tetragonal SrAu2Zn9 (I41/amd, no. 141) by DFT (r2SCAN) -> net magnetic moment μ 0.0 Bohr magnetons per atom
monoclinic NaSr3GaAs2Te2 (P21/c, no. 14) by r2SCANh -> computed bandgap 2.0 eV
triclinic Cs2NaTaTe4 (P-1, no. 2) by r2SCAN+rVV10 -> volume 43 Å³ per atom
monoclinic Ag2Al2SeS3 (C2, no. 5) by r2SCAN+rVV10 -> ρ_calc 4.25 g/cm3, formation energy ΔEcp relative to the most competing phases 3 meV atom⁻¹, cohesion energy 4.07 eV atom⁻¹
La2TiO5 (Pnma), (210) surface by DFT (r2SCAN) -> E_vac − E_VBM 6.1 eV
cubic Hf3Ni3As4 (I-43d, no. 220) by r2SCAN+rVV10 -> shear modulus G 80 GPa, Young's modulus E 205 GPa
orthorhombic perovskite SrHfO3 (Pnma, no. 62) by DFT (r2SCAN) -> ρ_calc 7.64 g/cm3, formation energy ΔEcp relative to the most competing phases -49 meV atom⁻¹, cohesion energy 6.99 eV atom⁻¹; vs experiment: density = 7.6 g/cm³ (orthorhombic perovskite)
KInSe2 (I4/mcm) by DFT (r2SCAN) -> volume 29 Å³ per atom; vs experiment: KInSe2 (C2/c): volume = 31.17 Å³/atom (diffraction)
monoclinic TiNb2WSe2 (C2/m, no. 12) by DFT (r2SCAN) -> ρ_calc 8.84 g/cm3, formation energy ΔEcp relative to the most competing phases 115 meV atom⁻¹, cohesion energy 5.74 eV atom⁻¹, N(EF) 0.53 per eV per atom
hexagonal CsDySeS (P63mc, no. 186) by r2SCAN+rVV10 (remark: 4f moments left out) -> net magnetic moment μ 0.0 Bohr magnetons per atom
Cu3AuTiTe4 (P-43m) by r2SCANh -> computed smallest direct band-gap energy Eg,dir 1.41 eV, computed Eg (with SOC) 1.40 eV, ρ_calc 6.91 g/cm3
Li2SrO2 (Pnma) by r2SCAN+U, at the ground state's structure -> estimated depth of the Ce³⁺ 5d level below the conduction band edge 1.11 eV